Calculated properties

Au2ZrAl (Fm-3m); r2SCAN; volume: 18.1 Å³/atom
Sr2Ca2MnFe3O12 (Pm); r2SCAN+U; volume: 11.0 Å³/atom
YGa7N8 (Cm); r2SCAN; volume: 12.2 Å³/atom
SnSr2O4 (P4_2/ncm); r2SCAN; volume: 14.9 Å³/atom
Sc3Si5 (P-62m); r2SCAN+rVV10; volume: 16.6 Å³/atom
In15SbTe8Se16 (Cm); HSEsol; volume: 33.8 Å³/atom
Rh2Sr2Sb (C2/c); r2SCAN+rVV10; volume: 23.9 Å³/atom
Co2BaP2 (I4/mmm); r2SCAN; volume: 17.9 Å³/atom
Ag3YCl6 (C2/m); r2SCAN; volume: 25.4 Å³/atom
V3ScO9 (P2_1/m); r2SCAN+rVV10; volume: 10.0 Å³/atom
Mg7PbAg16Ge8O32 (I-4); r2SCAN; volume: 14.0 Å³/atom
AuCaO2 (C2/m); r2SCAN; volume: 14.0 Å³/atom
GaSr3P3 (Cmce); r2SCAN; volume: 26.8 Å³/atom [expt.: volume 26.57 Å³/atom (200 K, diffraction)]
ordered Cd0.25Zn0.75Se (P-43m); HSE06; volume: 24.5 Å³/atom
AgBa6O2 (R-3); r2SCAN+rVV10; volume: 38.1 Å³/atom
Cs2Mg(SeO4)2·6H2O (P2_1/c); r2SCAN; volume: 12.4 Å³/atom